Computed values

Mg$_{3}$HgSe$_{4}$ (P$\bar{4}$3m, cubic) was studied in DFT (PBEsol), where its single-crystal elastic constant C44 equals 21.53 GPa, its polycrystalline Poisson's ratio ν (Hill average) equals 0.363 and its longitudinal wave speed c$_{L}$ in a polycrystal equals 3.861 km s⁻¹.
Fe$_{4}$Ga$_{3}$ (I4/mmm, tetragonal) (at the lattice parameters of Fe$_{4}$Al$_{3}$) was studied in DFT-LDA, where its electronic density of states near the Fermi level (within about 0.2 eV) equals 0.539 states/eV per atom, its spin polarisation near the Fermi level equals -20.04 % and its largest single-site spin moment (m$_{max}$) equals 2.396 Bohr magnetons.
Measurements on MgZn2O3 (alloy, P63mc) find a band gap of 3.99 eV (film, optical transmission). Within r2SCAN meta-GGA, MgZn$_{2}$O$_{3}$ (Cc, monoclinic) is found to have a computed bandgap of 2.0 eV.
Within r²SCAN+D3(BJ)-ATM, SrSnO$_{3}$ (Cmcm, orthorhombic) (remark: doubtful: it includes the strain energy of another functional's geometry) is found to have an E$_{f}$ of -2.5 eV atom⁻¹.